Simulation summary

Ba4Tl3InP4 (Cm) by DFT-HSE06 (remark: doubtful) -> electron effective mass 0.87 mₑ
ZrVC (C2/m) by DFT-PBEsol (remark: without LO-TO splitting) -> highest phonon wavenumber at q = 0 (without LO–TO splitting) 693 1/cm
RbAgH₂I₄ (I222) by r2SCAN+D3(BJ) -> ΔEf -0.68 eV atom⁻¹
Cd₂ZnSeS₂ (Cmc2₁) by Stillinger-Weber (force field) -> atomic volume 24.1 Å³/atom
ScAgSe₂ (P3m1) by B3PW91 -> theoretical band gap Eg 2.42 eV
YPd₄Ag (F4̄3m) by DFT-HSE06 -> N(E) within ~0.2 eV of EF 0.606 states/eV per atom
MgCrF₆ (R3̄) by r2SCAN+rVV10 -> atomic volume 11.5 Å³/atom; vs experiment: volume 12.29 Å³/atom (diffraction)
SnZrPb2O7 (C2) by mTASK -> directionally averaged hole effective mass (harmonic mean) 2.203 mₑ
PtAgC₄N₄ (Cmcm), lattice fixed to that of NiAgC₄N₄ by DFT-PBEsol -> N(E) within ~0.4 eV of EF 0.278 states/eV per atom
CsLi₂As (R3̄m) by DFT-PBEsol (remark: without LO-TO splitting) -> highest phonon wavenumber at q = 0 (without LO–TO splitting) 431 1/cm
MgZn₃Se₂STe (Cm) by mTASK -> directionally averaged hole effective mass (harmonic mean) 0.448 mₑ
NiPdP (P6̄2m) by DFT-HSE06 -> theoretical band gap Eg 0.00 eV
SnHfF₆ (Fm3̄m) by DFT-r2SCAN -> atomic volume 21.1 Å³/atom
Ag₂AlGaSSe₃ (P1) by r2SCAN-L -> ΔEf -0.64 eV atom⁻¹
MgAu₂Al (P6₃/mmc) by BLYP -> N(E) within ~0.2 eV of EF 0.224 states/eV per atom
K₂LuInO₄ (P2/m) by DFT-r2SCAN -> ΔEf -2.40 eV atom⁻¹
HfFeGa₅ (P4/mmm), uniaxial strain ε = -1.2% along [100] by AM05 -> N(E) within ~0.2 eV of EF 0.369 states/eV per atom
La₄NiIn₃ (Pmm2) by DFT-PBEsol (remark: without LO-TO splitting) -> highest phonon wavenumber at q = 0 (without LO–TO splitting) 167 1/cm
In₂Se₂S (Cm) by HSE06+D3(BJ) -> theoretical min. direct gap 1.801 eV, directionally averaged hole effective mass (harmonic mean) 0.893 mₑ
SeS2 (C2), +0.5% uniaxial strain along [010] by r2SCAN+D3(BJ) -> strain averaged over the two transverse directions -0.179 %
ZnSbP (P3m1), lattice fixed to that of HgSbP by rVV10 -> N(E) within ~0.2 eV of EF 0.220 states/eV per atom, avg. Fermi velocity vF 4.864 10⁵ m/s
Zn₅S₂Se₂Te (R3m) by SG4 (remark: doubtful: the gap is so narrow that the bands may be inverted) -> electron effective mass 0.11 mₑ
HfZn₂Ge (P4/mmm) by DFT-PBEsol -> Debye characteristic temperature from elastic data 323.4 K
La₃PAs₂ (Immm) by DFT-HSE06 (remark: without LO-TO splitting) -> highest phonon wavenumber at q = 0 (without LO–TO splitting) 226 1/cm